With MACE-MPA-0 (a learned potential that was trained on PBE), at its own relaxed structure and not DFT's, we obtain for NbMn2 (P63/mmc) a V/N of 13.2 A^3/atom. Experiment gives BaPd(IO3)4 (P1) a volume of 16.60 Å³/atom (293 K, diffraction). With BEEF-vdW, we obtain for BaPd(IO3)4 (P1) a V/N of 18.5 A^3/atom.